First-principles data

When the titanium copper indium carbide Ti4CuInC2 (P-6m2, #187) is calculated with HSE06 hybrid DFT, the cell volume per atom is 14.0 A^3/atom.
We ran MACE-MPA-0 (machine-learned potential) on the tantalum tungsten nitride Ta7WN8 (P-3m1, #164) and found that its cell volume per atom is 10.8 A^3/atom.
We ran MACE-MPA-0 (machine-learned potential) on CoPdCu intermetallic (Imm2, #44) and found that its cell volume per atom is 13.0 A^3/atom.
When ordered Sr0.5Ca0.5S (R-3m, #166) is calculated with PBEsol+D3, the cell volume per atom is 24.1 A^3/atom.
We ran PBE0 on the indium aluminum antimonide In5AlSb6 (R3, #146) and found that its cell volume per atom is 33.9 A^3/atom.
We ran DFT-LDA on the lithium aluminum oxide LiAlO2 (I-42d, #122) and found that its cell volume per atom is 9.7 A^3/atom. When LiAlO2 (P41212) is measured, the volume is 10.43 Å³/atom (345 K, diffraction).
We ran r2SCAN+rVV10 on the chromium tin oxide CrSnO2 (P63/mmc, #194) (-0.75% (11-20) biaxial strain) and found that its cell volume per atom is 13.0 A^3/atom.
We ran r2SCAN meta-GGA on Au3Cu5 intermetallic (Cmmm, #65) (+2.4% (001) biaxial strain) and found that its cell volume per atom is 14.0 A^3/atom.
When ScRhNiGa (F-43m) is calculated with DFT (PBEsol), the cell volume per atom is 14.0 A^3/atom.
We ran DFT (PBEsol) on Ba4Pt2ZnCuSb4 (Imm2, #44) and found that its cell volume per atom is 28.9 A^3/atom.
When In2GaAlSbP3 (Pm) is calculated with DFT (PBEsol), the cell volume per atom is 24.7 A^3/atom.
We ran SOGGA on Cu2AuSn2 intermetallic (P3m1, #156) and found that its cell volume per atom is 17.9 A^3/atom.